First-principles data

DFT (r2SCAN) run on Ti47AuIn16 (Cm, No. 8) finished: mean atomic volume = 18 Å³ per atom
hybrid DFT (HSE06) run on CsScW2O8 (P-3m1, No. 164) finished: calculated Eg (direct) = 5.82 eV, bandgap calculated with spin–orbit coupling (SOC) = 5.72 eV
HSE06 (on a learned potential's structures, which DFT didn't relax again where its forces were small, with any size correction from that potential's own relaxations, and in HSE06's lattice) run on LaBiO4 (C2/c, No. 15) (remark: here with no correction for the supercell's size) finished: Em (Cu_i, lowest-barrier path, HSE06) = 0.428 eV
G0W0@r²SCAN run on zinc metavanadate (Pbcn, No. 60) finished: bandgap calculated with G0W0 = 3.40 eV; vs expt.: ZnV2O6 (C2/m): band gap 2.09 eV (powder, diffuse reflectance)
DFT (r2SCAN) run on monoclinic double perovskite Sr2DyTaO6, V_O⁰ defect, O-rich finished: E_form = 7.0 eV
DFT (PBEsol) run on Ta2V3Si (21-30) (P6_3/mmc, No. 194) finished: workfunction = 4.0 eV
derived from HSE06, and from the study of doping limits (r²SCAN+rVV10, against HSE06's band edges) run on HoH2Cl (R-3m, No. 166) finished: width of the Fermi-level window between the doping limits = 1.81 eV
DFT (r2SCAN) run on Ga2AsSe (P4/mmm), (210) surface finished: workfunction = 4.8 eV
DFT (r2SCAN) run on V2CrRe (331) (Fm-3m, No. 225) finished: workfunction = 4.2 eV
DFT (r2SCAN) run on Ni4SiB (Pnma, No. 62) finished: enthalpy of formation = -0.4 eV atom⁻¹
DFT (PBEsol) run on chromium aluminium carbide MAX phase (P6_3/mmc, No. 194) finished: theoretical density = 5.51 g/cm³, energy relative to competing phases = -49 meV per atom, density of states at the Fermi level = 0.73 per eV per atom; vs expt.: density 5.24 g/cm³ (theoretical (X-ray) density)
DFT (r2SCAN) run on Pd9Te4 (110) (P2_1/c, No. 14) finished: γ_surf = 0.7 J/m²
DFT (r2SCAN) run on ordered ZnSe0.2S0.8 (I-4m2, No. 119) finished: magnetic moment per atom = 0.0 μ_B/atom
DFT (r2SCAN) run on Sc3InO6 (R3, No. 146) finished: theoretical density = 4.80 g/cm³, energy relative to competing phases = 44 meV per atom, cohesive energy per atom = 6.46 eV atom⁻¹
DFT (PBEsol) run on Sc3RhO (Cmcm) finished: modulus of rigidity = 46 GPa, E-modulus = 122 GPa
r²SCAN+U run on Co3In2O8 (C2/m, No. 12) finished: mean atomic volume = 10 Å³ per atom
DFT (r2SCAN) run on Pt8(SO4)7(SeO4) (C2, No. 5), (11-1) face (remark: may be polar) finished: γ_surf = 0.7 J/m²
DFT (r2SCAN) run on HfZr2N3 (P-3m1, No. 164) finished: theoretical density = 9.37 g/cm³, energy relative to competing phases = 37 meV per atom, cohesive energy per atom = 7.29 eV atom⁻¹, density of states at the Fermi level = 0.31 per eV per atom
r²SCAN+U run on spinel CdFe2O4 (Fd-3m), (311) surface (remark: may be polar) finished: γ_surf = 1.3 J/m²
DFT (r2SCAN) run on NdCd (Pm-3m, No. 221) finished: mean atomic volume = 28 Å³ per atom
DFT (r2SCAN) run on tetragonal VIr, spin-unpolarized finished: calculated energy band gap = 0.0 eV
DFT (r2SCAN) run on Sm8Pd7TlSb16 (I-4m2) finished: enthalpy of formation = -0.9 eV atom⁻¹
DFT (r2SCAN) run on Mg7In8ReF40 (P-1, No. 2) finished: enthalpy of formation = -3.1 eV atom⁻¹
DFT (r2SCAN) run on KNa2CuO2 (I4mm, No. 107), spin-unpolarized finished: enthalpy of formation = -1.2 eV atom⁻¹
DFT (r2SCAN) run on CdInGaTe4 (100) (I-4, No. 82) finished: γ_surf = 0.4 J/m²
BEEF-vdW, on RPBE's structures run on orthorhombic PdSe2 (Pbca), (001) surface, slab: large finished: energy of adsorption Ead of oxygen at the BEEF-vdW level = 2.05 eV, E_ads of CO (BEEF-vdW) = -0.02 eV, oxygen adsorption energy minus CO adsorption energy calculated with the BEEF-vdW functional = 2.07 eV
DFT (r2SCAN) run on VNi2Pt (I4/mmm, No. 139) finished: magnetic moment per atom = 0.0 μ_B/atom
DFT (r2SCAN) run on Sc2InN (Cmcm) finished: theoretical density = 5.39 g/cm³, energy relative to competing phases = 80 meV per atom, cohesive energy per atom = 5.10 eV atom⁻¹, density of states at the Fermi level = 0.34 per eV per atom
DFT (r2SCAN) run on Gd3YTa12O36 (110) (Cm, No. 8) finished: γ_surf = 1.3 J/m²
DFT (r2SCAN) run on ZrTiIr (201) (Pnma, No. 62) finished: workfunction = 3.5 eV
DFT (r2SCAN) run on Ca2BiMnO6 (P2_1/c, No. 14) finished: enthalpy of formation = -2.3 eV atom⁻¹
r²SCAN+rVV10 run on Y2SbSe (Pmmn, No. 59) finished: modulus of rigidity = 44 GPa, E-modulus = 111 GPa